DFT results

Formula	Symmetry	Case	Method	Remark	Result	expt.
GaS	R-3m	+2.4% biaxial strain in the (0001) plane	SevenNet-0+D3(BJ) (machine-learned potential)	-	V/N 22.6 Å³ per atom	unstrained GaS (P63/mmc): volume = 21.57 Å³/atom (diffraction)
TiNbCu4	No. 38	+0.5% equibiaxial strain in (001)	r2SCAN	-	V/N 13.5 Å³ per atom	-
3R-copper aluminum dioxide	-	-1.2% equibiaxial strain in (0001)	PBE	-	calculated minimum direct band gap 2.611 eV	-
KAgBr2	P-3m1	at 3 GPa	r2SCAN	-	V/N 26.9 Å³ per atom	-
YSc2InN4	No. 119	-	PET-OMat-S (machine-learned potential)	-	bulk modulus B 166 GPa	-
wolfram	-	-	rSCAN	-	density of states within about 0.2 eV of the Fermi energy 0.402 states/eV per atom; average Fermi velocity 8.705 10⁵ m/s; G_Hill 156.7 GPa; Hill Young's modulus EH 405.6 GPa; C11 568.0 GPa; C12 209.0 GPa	shear modulus = 151.4 GPa (single crystal), Young's modulus = 415 GPa (bcc), C11 = 523 GPa (single crystal, 293 K), C12 = 198 GPa (bcc, single crystal, 298 K)
Ga4AlP4As	No. 44	-0.8% equibiaxial strain in (001)	r2SCAN	-	calculated bandgap 1.72 eV	-
Pt2SSe3	C2/m	-	GFN1-xTB (tight binding)	-	calculated bandgap 0.00 eV	-
PdZnPb2O6	No. 146	-	PBE	-	directionally averaged hole effective mass (harmonic mean) 1.457 m0	-
Ga2AlSb3	No. 44	ε_[100] = +2%, uniaxial	PBE	without LO-TO splitting	highest-frequency Γ mode without LO–TO splitting 298 cm^-1	-
CaMg4Y	P-6m2	+1.6% biaxial strain in the (0001) plane, other dimensions held	PBE	-	density of states within about 0.4 eV of the Fermi energy 0.841 states/eV per atom	-
Sr2CaTi2O7	No. 107	-	MACE-MPA-0+D3(BJ) (machine-learned potential)	-	V/N 12.7 Å³ per atom	-
fluorite-type AuGa2	-	-	PBEsol	-	E_f -0.25 eV per atom	-
MoB-type tungsten monoboride	-	-3% strain along [110], no Poisson relaxation	PBEsol	-	total energy per atom referenced to zero strain 21.79 meV/atom; uniaxial stress (tension positive) -23.33 GPa	-
InScO3	No. 194	-	GW (G0W0@PBE)	-	calculated bandgap 3.63 eV	-
Zr2Ti2Si3Ge	Pm	+1.5% shear strain between [100] and [001]	PBEsol	-	density of states within about 0.2 eV of the Fermi energy 0.288 states/eV per atom; total energy per atom referenced to zero strain 1.106 meV/atom; τ 1.430 GPa	-